Computed values

At the VASP (PBEsol with hybrid band edges) level, beryllium-doped GaAs with a dopant concentration of 10^19.62 cm⁻³, grown at 725 °C and anion share 0.6 shows a log10 of the holes per cm³ of 19.62, a log10 of the compensating charge per cm³ of 17.04 and a supersaturation of -0.151 eV.
At the r2SCAN level, BaLaCuO4 [I4mm] shows a largest atomic moment of 0.74 μB, a magnetisation of 0.00 T and a lead of parallel spins over the best other order of -142 meV per magnetic atom.
At the r2SCAN level, Ni<sub>2</sub>RhCu<sub>3</sub>Be<sub>4</sub> [No. 123] shows a net magnetic moment of 0.00 μB/atom.
At the HSE06 level, Tl<sub>2</sub>AlTeI<sub>3</sub> [No. 2] shows a calculated band gap of 2.33 eV.
At the PBE level, zinc-blende HgSe [F-43m] shows a net magnetic moment of 0.00 μB/atom.
At the r2SCAN level, ScPtGa [No. 62] shows a formation energy of -1.15 eV/atom.
At the HSE06 momentum matrix elements and transition energies level, Li–O in Al9Ga27N36 shows a radiative electron capture coefficient of 0.263 10⁻¹³ cm³/s.
According to r2SCAN, MnFeCo<sub>4</sub>Ge<sub>2</sub>(100) [No. 123] has an adsorption energy of H by r2SCAN of -0.84 eV, an adsorption energy of N by r2SCAN of -0.87 eV and an adsorption energy of H less that of N by r2SCAN of 0.03 eV.
According to r2SCAN+rVV10, RbAsO<sub>3</sub> [No. 148] has a formation energy of -1.58 eV/atom.
At the r2SCAN+rVV10 level, BaB<sub>4</sub>N<sub>4</sub>Te [No. 11] shows a formation energy of -1.49 eV/atom.
At the r2SCAN+rVV10 level, rhombohedral sodium tin bromide NaSnBr3 [R-3, rhombohedral] shows a density of 3.89 g/cm³, an energy above competing phases of 39 meV/atom and a cohesive energy of 2.99 eV/atom.
At the VASP (PBEsol) level, diamond (C) containing 10^18.5 B atoms/cm³, synthesized in 10^−1 bar of hydrogen at 1000 °C and subsequently heat-treated at 600 °C (remark: hydrogen from H2 or its compound with the anion, whichever gives it the lower chemical potential; an upper limit) shows a log10 of the compensating charge per cm³ of 12.
According to Quantum ESPRESSO (PBE, charged gate), H|Ge1Si2|CN at +2.9% strain with 11.5×10¹² electrons per cm² has a Stark shift of the gap of 34 meV, a gate voltage of 1.58 V and a capacitance-equivalent thickness of 1.74 nm.
At the r2SCAN level, ScAlN<sub>2</sub> [No. 166] shows a volume of 9.8 Å³/atom.
At the r2SCAN+rVV10 level, αII-VO(PO<sub>4</sub>) shows a density of 3.41 g/cm³, an energy above competing phases of 21 meV/atom and a cohesive energy of 5.70 eV/atom.
At the r2SCAN level, Zr<sub>2</sub>Ni [No. 139] shows a density of 7.22 g/cm³, an energy above competing phases of 70 meV/atom, a cohesive energy of 5.58 eV/atom and a states at Fermi level of 0.83 per eV per atom. In the lab, Zr2Ni (I4/mcm) shows a density of 7.234 g/cm³ (single crystal, 293 K).
At the DFT code (PBEsol) level, Si: the Si(001) surface with 1 Al and 3 N added, structure afe712 shows an energy from the start of -4.05 eV.
According to r2SCAN+D4, AlSe [R3m] has a volume of 25.1 Å³/atom.
According to r2SCAN, ε-Ti<sub>2</sub>N has a net magnetic moment of 0.00 μB/atom.
According to r2SCAN+rVV10, CeN<sub>2</sub>H<sub>2</sub> [No. 164] (no spin) has a volume of 12.0 Å³/atom.
According to r2SCAN, NaTmS<sub>2</sub> [No. 166] has a formation energy of -2.16 eV/atom.
At the r2SCAN level, BaSiN2 [Cmce] shows a net magnetic moment of 0.00 μB/atom.
At the r2SCAN+rVV10 level, Tl<sub>2</sub>PdCl<sub>4</sub> [No. 123] shows a net magnetic moment of 0.00 μB/atom.
According to r2SCAN+D4, ZrNCl [No. 129] has a volume of 23.3 Å³/atom. Experimentally, ZrNCl (R-3m) has a volume of 17.29 Å³/atom (diffraction).
According to VASP (RPBE), Os/Re/Ru(0001) at 200 °C and 100 Pa (remark: counted from water less hydrogen) has an energy of adsorbed O of -0.03 eV.
At the r2SCAN level, Ra<sub>2</sub>PdAu(210) [No. 225] shows a surface energy of 0.46 J/m2.
According to r2SCAN, LaCo<sub>2</sub>B<sub>2</sub> [No. 139] has a density of 7.01 g/cm³, an energy above competing phases of -64 meV/atom, a cohesive energy of 5.59 eV/atom and a states at Fermi level of 0.40 per eV per atom.
At the r2SCAN+rVV10 level, tetragonal KN<sub>3</sub>(112) shows an ionization energy of 4.94 eV.
At the r2SCAN level, HfIrPd<sub>2</sub> [No. 123] shows a formation energy of -0.79 eV/atom.
At the r2SCAN level, Heusler Ni<sub>2</sub>HfGa(111) (no spin) shows a work function of 4.87 eV.
At the HSE06 level and multiphonon plus radiative capture, with detailed balance level, Mg-doped Al<sub>24</sub>Ga<sub>12</sub>N<sub>36</sub> shows a DLTS peak temperature of 227 K.
According to r2SCAN+rVV10, CaB<sub>2</sub>C<sub>2</sub>(101) [No. 140] has a surface energy of 1.68 J/m2.